First-principles data

* defect chalcopyrite CdGa₂Se₄ (I-4, #82), (110) in-plane biaxial strain of +1.5%: SCAN computed bandgap energy 1.70 eV; vs experiment: unstrained CdGa2Se4 (I-4): band gap = 2.43 eV
* rhombohedral Ge₅Si₃ (R3m, #160): DFT (PBEsol) unit cell dimension a 3.940 Å, length of lattice vector c 38.58 Å, ρ 4.298 g/cm3, average nearest-neighbor distance 2.399 Å, shortest bond length from Si to its first coordination sphere 2.393 Å, maximum first-shell Si–neighbour separation r_max 2.408 Å
* wurtzite GaSb: MS2 atomic volume 28.5 Å^3/atom
* cubic NaAsF6 (Fm-3m), on the lattice of NaPF6: PBE0@PBE computed bandgap energy 8.74 eV
* monoclinic GeHf₃O₈ (C2, #5): TPSS computed bandgap energy 4.86 eV
* monoclinic Pd₃Co₅Si₈ (Cm, #8): MACE-MPA-0 (machine-learned potential) K0 171 GPa
* WSeTe, 2D sheet: HSE06 hybrid DFT computed lowest direct band-gap energy E_dir 1.737 eV
* Ga4AlP5 (I-4m2): DFT (PBE) softest optical mode frequency at q = 0 (negative if unstable) 76.67 1/cm, one-third of the trace of the high-frequency dielectric tensor 10.05, polarization-averaged long-wavelength refractive index 3.171
* monoclinic TiPt₂CoSi₄ (Pm, #6), uniaxial strain ε = +0.75% along [010]: DFT (PBE) electronic DOS in a window of about ±0.2 eV centered on the Fermi energy 0.378 states/eV per atom, strain energy 0.227 meV atom⁻¹, uniaxial stress σ (positive in tension) 0.939 GPa
* Ti₃S₅Se, 2D sheet: optB88-vdW (remark: doubtful) electronic DOS in a window of about ±0.2 eV centered on the Fermi energy 0.180 states/eV per atom
* rhombohedral SnGe₄SeTe₄ (R3m, #160), uniaxial strain ε = -0.75% along [0001]: DFT (PBEsol) avg. transverse strain εT 0.176 %
* orthorhombic LuGaYN₃ (Imm2, #44): DFT (PBE) unit cell dimension a 3.297 Å, b-axis lattice constant 4.791 Å, length of lattice vector c 9.756 Å, ρ 8.095 g/cm3, average nearest-neighbor distance 2.268 Å, shortest bond length from Y to its first coordination sphere 2.324 Å